DFT results

According to MACE-MPA-0 (machine-learned potential), AlRu (Pm-3m) (on the lattice of HfRu) has a G_Hill of 62.79 GPa, a VRH Young's modulus of 146.0 GPa, an elastic stiffness constant C11 of 189.0 GPa, an elastic stiffness constant C12 of 13.65 GPa, an elastic stiffness constant C44 of 50.09 GPa and a Poisson's ratio (Voigt–Reuss–Hill average) of 0.163. As measured, unstrained AlRu (B2, Pm-3m) has a Young's modulus of 267 GPa.
According to SevenNet-l3i5 (machine-learned potential), LuYO3 (P3m1) has a G_Hill of 35.35 GPa, a VRH Young's modulus of 98.06 GPa, an elastic stiffness constant C11 of 251.3 GPa, an elastic stiffness constant C12 of 148.5 GPa, an elastic stiffness constant C13 of 96.30 GPa and an elastic stiffness constant C33 of 169.3 GPa.
According to PET-OMat-S (machine-learned potential), rhombohedral Sc3HfRu8 (R3m) has a G_Hill of 49.78 GPa, a VRH Young's modulus of 137.9 GPa, an elastic stiffness constant C11 of 285.2 GPa, an elastic stiffness constant C12 of 165.2 GPa, an elastic stiffness constant C13 of 148.1 GPa and an elastic stiffness constant C33 of 302.6 GPa.
According to MACE-MPA-0 (machine-learned potential), rock salt InN has a G_Hill of 94.09 GPa, a VRH Young's modulus of 238.5 GPa, an energy difference ΔE with respect to the wurtzite phase of 223.9 meV atom⁻¹, a Poisson's ratio (Voigt–Reuss–Hill average) of 0.267, a polycrystalline longitudinal sound velocity of 5.985 km s⁻¹ and a transverse wave speed cT in a polycrystalline solid of 3.373 km s⁻¹.
At the MACE-MPA-0 (machine-learned potential) level, trigonal ordered HgS0.5Se0.5 (P3m1) shows a G_Hill of 12.89 GPa, a VRH Young's modulus of 35.13 GPa, an elastic stiffness constant C11 of 59.32 GPa, an elastic stiffness constant C12 of 35.82 GPa, an elastic stiffness constant C13 of 29.55 GPa and an elastic stiffness constant C33 of 75.39 GPa.
According to LDA, orthorhombic ordered Sn0.5Ge0.5Se (Pmc2_1) has a G_Hill of 23.61 GPa, a VRH Young's modulus of 59.08 GPa and a Poisson's ratio (Voigt–Reuss–Hill average) of 0.251.
According to PBE, cubic SrZrO3 (Pm-3m) has a G_Hill of 89.78 GPa, a VRH Young's modulus of 225.4 GPa, an elastic stiffness constant C11 of 313.2 GPa, an elastic stiffness constant C12 of 73.44 GPa and an elastic stiffness constant C44 of 73.88 GPa. Experimentally, SrZrO3 (perovskite, Pnma) has a Young's modulus of 170 GPa.
At the SevenNet-l3i5 (machine-learned potential) level, hexagonal LaCo3Si2 (P6/mmm) shows a G_Hill of 66.04 GPa, a VRH Young's modulus of 172.9 GPa, an elastic stiffness constant C11 of 221.6 GPa, an elastic stiffness constant C12 of 101.0 GPa, an elastic stiffness constant C13 of 111.3 GPa and an elastic stiffness constant C33 of 278.2 GPa.
At the PET-MAD-S 1.6 (machine-learned potential) level, trigonal HgZnSSe (P3m1) shows a G_Hill of 20.20 GPa, a VRH Young's modulus of 54.20 GPa, an elastic stiffness constant C11 of 82.66 GPa, an elastic stiffness constant C12 of 44.99 GPa, an elastic stiffness constant C13 of 37.77 GPa and an elastic stiffness constant C33 of 109.5 GPa.
At the MACE-MPA-0 (machine-learned potential) level, Mo9PtRuCu (P4mm) shows a G_Hill of 33.11 GPa, a VRH Young's modulus of 94.78 GPa, an elastic stiffness constant C11 of 260.3 GPa, an elastic stiffness constant C12 of 206.7 GPa, an elastic stiffness constant C13 of 223.1 GPa and an elastic stiffness constant C33 of 242.3 GPa.
At the GFN1-xTB (tight binding) level, cubic ordered InSb0.25P0.75 (P-43m) shows a G_Hill of 15.04 GPa, a VRH Young's modulus of 41.75 GPa, an elastic stiffness constant C11 of 78.52 GPa, an elastic stiffness constant C12 of 54.09 GPa, an elastic stiffness constant C44 of 17.28 GPa and a Poisson's ratio (Voigt–Reuss–Hill average) of 0.388.
According to PBEsol, Sr2TiFeO6 (Fm-3m) (on the lattice of Sr2RuFeO6) (remark: doubtful) has a G_Hill of 101.1 GPa, a VRH Young's modulus of 248.8 GPa, an elastic stiffness constant C11 of 275.9 GPa, an elastic stiffness constant C12 of 92.65 GPa, an elastic stiffness constant C44 of 108.0 GPa and a Poisson's ratio (Voigt–Reuss–Hill average) of 0.230.
At the PET-OMAD-S (machine-learned potential) level, YS (Fm-3m) (on the lattice of ScS) shows a G_Hill of 65.37 GPa, a VRH Young's modulus of 176.5 GPa, an elastic stiffness constant C11 of 516.5 GPa, an elastic stiffness constant C12 of 35.45 GPa, an elastic stiffness constant C44 of 15.72 GPa and a Poisson's ratio (Voigt–Reuss–Hill average) of 0.350. Measurements on unstrained YS (NaCl type, Fm-3m) find a shear modulus of 48.88 GPa (polycrystal) and a Poisson's ratio of 0.284 (polycrystal).
At the MACE-MPA-0 (machine-learned potential) level, trigonal ordered W0.5Mo0.5B2 (P-3m1) (P-3m1 order with 0% unlike pairs) shows a G_Hill of 190.4 GPa, a VRH Young's modulus of 479.3 GPa, an elastic stiffness constant C11 of 607.0 GPa, an elastic stiffness constant C12 of 164.8 GPa, an elastic stiffness constant C13 of 209.9 GPa and an elastic stiffness constant C33 of 597.5 GPa.
At the PET-OMat-S (machine-learned potential) level, tetragonal CoCu2Al (P4mm) shows a G_Hill of 45.22 GPa, a VRH Young's modulus of 123.3 GPa, an elastic stiffness constant C11 of 164.2 GPa, an elastic stiffness constant C12 of 155.1 GPa, an elastic stiffness constant C13 of 131.0 GPa and an elastic stiffness constant C33 of 191.9 GPa.
At the PET-OMAD-S (machine-learned potential) level, rhombohedral ZnSiN2 (R3m) shows a G_Hill of 92.04 GPa, a VRH Young's modulus of 236.2 GPa, an elastic stiffness constant C11 of 327.4 GPa, an elastic stiffness constant C12 of 112.9 GPa, an elastic stiffness constant C13 of 97.47 GPa and an elastic stiffness constant C33 of 363.5 GPa.
According to PET-OMat-S (machine-learned potential), tetragonal Na2BaNI (P4/mmm) has a G_Hill of 19.01 GPa, a VRH Young's modulus of 45.71 GPa, an elastic stiffness constant C11 of 45.30 GPa, an elastic stiffness constant C12 of 21.29 GPa, an elastic stiffness constant C13 of 10.91 GPa and an elastic stiffness constant C33 of 53.25 GPa.
At the PET-OMat-S (machine-learned potential) level, Sn2TeS (P4/mmm) (on the lattice of Pb2TeS) shows a G_Hill of 18.83 GPa, a VRH Young's modulus of 46.11 GPa, an elastic stiffness constant C11 of 52.49 GPa, an elastic stiffness constant C12 of 26.88 GPa, an elastic stiffness constant C13 of 4.48 GPa and an elastic stiffness constant C33 of 74.25 GPa.
At the MACE-MPA-0 (machine-learned potential) level, AgCuAl (Imm2) shows a G_Hill of 22.51 GPa, a VRH Young's modulus of 62.76 GPa, a Poisson's ratio (Voigt–Reuss–Hill average) of 0.394, a polycrystalline longitudinal sound velocity of 4.151 km s⁻¹, a transverse wave speed cT in a polycrystalline solid of 1.737 km s⁻¹ and an elastic-constant Debye temperature TD of 238.7 K.
At the PET-OMat-S (machine-learned potential) level, tetragonal ordered Sc0.5In0.5N (P4/mmm) shows a G_Hill of 111.2 GPa, a VRH Young's modulus of 275.9 GPa, an elastic stiffness constant C11 of 356.9 GPa, an elastic stiffness constant C12 of 66.43 GPa, an elastic stiffness constant C13 of 119.5 GPa and an elastic stiffness constant C33 of 271.6 GPa.
At the PET-OMAD-S (machine-learned potential) level, orthorhombic La3Ge2N3O4 (Immm) shows a G_Hill of 110.9 GPa, a VRH Young's modulus of 283.2 GPa, a Poisson's ratio (Voigt–Reuss–Hill average) of 0.277, a polycrystalline longitudinal sound velocity of 7.000 km s⁻¹, a transverse wave speed cT in a polycrystalline solid of 3.886 km s⁻¹ and an elastic-constant Debye temperature TD of 553.9 K.
At the LDA level, monoclinic SnHgSeTe (Pm) shows a G_Hill of 15.85 GPa, a VRH Young's modulus of 42.70 GPa, a Poisson's ratio (Voigt–Reuss–Hill average) of 0.347, a polycrystalline longitudinal sound velocity of 2.870 km s⁻¹, a transverse wave speed cT in a polycrystalline solid of 1.389 km s⁻¹ and an elastic-constant Debye temperature TD of 155.7 K.
At the PET-MAD-S 1.6 (machine-learned potential) level, GaB3N2P2 (Amm2) shows a G_Hill of 72.78 GPa and a VRH Young's modulus of 191.1 GPa.
At the SevenNet-0 (machine-learned potential) level, tetragonal ordered Sc0.75Al0.25N (P4/mmm) shows a G_Hill of 123.4 GPa, a VRH Young's modulus of 311.4 GPa, an elastic stiffness constant C11 of 399.0 GPa, an elastic stiffness constant C12 of 131.9 GPa, an elastic stiffness constant C13 of 136.2 GPa and an elastic stiffness constant C33 of 353.3 GPa.
According to SevenNet-l3i5 (machine-learned potential), hexagonal HfMo2N3 (P6_3/mmc) has a G_Hill of 92.90 GPa, a VRH Young's modulus of 238.5 GPa, an energy difference ΔE with respect to the P-6m2 ordered configuration of 1.806 meV atom⁻¹, a Poisson's ratio (Voigt–Reuss–Hill average) of 0.284, a polycrystalline longitudinal sound velocity of 5.434 km s⁻¹ and a transverse wave speed cT in a polycrystalline solid of 2.986 km s⁻¹.
At the SevenNet-l3i5 (machine-learned potential) level, Nb2PtNiSi2 (P21/m) shows a G_Hill of 68.33 GPa and a VRH Young's modulus of 184.3 GPa.
At the PBEsol level, zinc blende CdS shows a G_Hill of 17.81 GPa, a VRH Young's modulus of 48.79 GPa, an elastic stiffness constant C11 of 75.59 GPa, an elastic stiffness constant C12 of 56.00 GPa and an elastic stiffness constant C44 of 26.56 GPa. In experiments on CdS (hexagonal, P63mc), the shear modulus is 15 GPa (polycrystal, 293 K) and the Young's modulus is 42 GPa (293 K, polycrystal average from single-crystal data).
At the LDA level, tetragonal YScN2 (P4/mmm) shows a G_Hill of 149.7 GPa, a VRH Young's modulus of 359.4 GPa, an elastic stiffness constant C11 of 395.1 GPa, an elastic stiffness constant C12 of 107.5 GPa, an elastic stiffness constant C13 of 95.07 GPa and an elastic stiffness constant C33 of 412.7 GPa.
At the rigid-ion Morse (force field) level, tetragonal SrZnO2 (P4/mmm) shows a G_Hill of 53.60 GPa, a VRH Young's modulus of 134.6 GPa, an elastic stiffness constant C11 of 159.8 GPa, an elastic stiffness constant C12 of 71.72 GPa, an elastic stiffness constant C13 of 44.04 GPa and an elastic stiffness constant C33 of 187.7 GPa.
According to MACE-MPA-0 (machine-learned potential), c-Si has a G_Hill of 49.17 GPa, a VRH Young's modulus of 124.0 GPa, an elastic stiffness constant C11 of 127.3 GPa, an elastic stiffness constant C12 of 65.88 GPa, an elastic stiffness constant C44 of 67.38 GPa and a Poisson's ratio (Voigt–Reuss–Hill average) of 0.261. When Si (Fd-3m) is measured, the shear modulus is 66.5 GPa, the Young's modulus is 160 GPa (roughly), the C11 is 165.7 GPa (diamond cubic, single crystal, 300 K, picosecond acoustics phonon imaging), the C12 is 65.2 GPa (single crystal, 300 K), the C44 is 79.6 GPa (single crystal, 298 K, adiabatic) and the Poisson's ratio is 0.22 (diamond, single crystal).
At the SevenNet-0 (machine-learned potential) level, rhombohedral ScAlO3 (R32) (R3 order with 29% unlike pairs) shows a G_Hill of 87.85 GPa, a VRH Young's modulus of 229.7 GPa, a maximum zone-centre vibrational frequency of the computational cell of 745.1 cm-1, an energy difference ΔE with respect to the R3c ordered configuration of 24.92 meV atom⁻¹, a Poisson's ratio (Voigt–Reuss–Hill average) of 0.307 and a polycrystalline longitudinal sound velocity of 9.037 km s⁻¹. In the lab, ScAlO3 (Pnma) shows a longitudinal speed of sound of 9.25 km/s (polycrystal, bulk density 4.15 g/cm3). In the lab, ScAlO3 (perovskite, Pnma) shows a shear modulus of 140 GPa (isotropic aggregate).
At the PBE+D3(BJ) level, trigonal SnSSe (P3m1) shows a G_Hill of 22.06 GPa, a VRH Young's modulus of 54.67 GPa, an elastic stiffness constant C11 of 114.0 GPa, an elastic stiffness constant C12 of 31.05 GPa and an elastic stiffness constant C13 of 14.09 GPa.